First-principles data

| crystal | space group | functional | result | experiment |
|---|---|---|---|---|
| BaSnSiS4 | P21 | HSE06 | theoretical min. direct gap 2.91 eV | - |
| tetragonal SrBeF4 (strontium fluoroberyllate) | I41/amd | r²SCAN0 | theoretical min. direct gap 11.16 eV; mass density 3.52 g cm⁻³; energy above the convex hull of competing phases 28 meV atom⁻¹ | - |
| triclinic CuOsF6 | P-1 | HSE06 | theoretical min. direct gap 1.90 eV; mass density 5.54 g cm⁻³ | - |
| monoclinic Ag3MnF6 | C2/m | r²SCAN+U | theoretical min. direct gap 1.61 eV | - |
| α-TeO2 | P41212 | r²SCAN+D4 | theoretical min. direct gap 3.53 eV | smallest direct gap 3.79 eV (alpha-TeO2 (paratellurite), powder, diffuse reflectance spectroscopy) |
| orthorhombic MnCl2 (manganese chloride) | Pnnm | HSE06 | theoretical min. direct gap 4.84 eV; mass density 3.05 g cm⁻³ | MnCl2 (scacchite, R-3m): density 2.98 g/cm³ (specific gravity) |
| rhombohedral CrBS3 | R-3c | r²SCAN | theoretical min. direct gap 0.99 eV | - |
| orthorhombic LiYSF2 | Cmcm | r²SCAN | theoretical min. direct gap 3.98 eV | - |
| NaSi2BO6 | P1 | HSE06 | theoretical min. direct gap 7.12 eV | - |
| trigonal TlAgP2Se6 | P-31c | HSE06 | theoretical min. direct gap 0.75 eV | - |
| orthorhombic CrO(OH) (chromium oxyhydroxide) | Pmn21 | HSE06 | theoretical min. direct gap 4.57 eV; mass density 4.54 g cm⁻³ | CrO(OH) (bracewellite, Pnma): density 4.286 g/cm³ (calculated from X-ray cell) |
| monoclinic CuAuI2 | P21/m | HSE06 | theoretical min. direct gap 1.76 eV | - |
| tetragonal CaBiO2I | I4mm | HSE06 | theoretical min. direct gap 3.31 eV | - |
| trigonal Cu2B2S3 | P31m | PBE | theoretical min. direct gap 0.70 eV | - |
| trigonal ordered Ge0.5Si0.5H | P3m1 | r²SCAN | theoretical min. direct gap 2.19 eV | - |
| tetragonal K2Be5H12 | P-4 | HSE06 | theoretical min. direct gap 5.44 eV | - |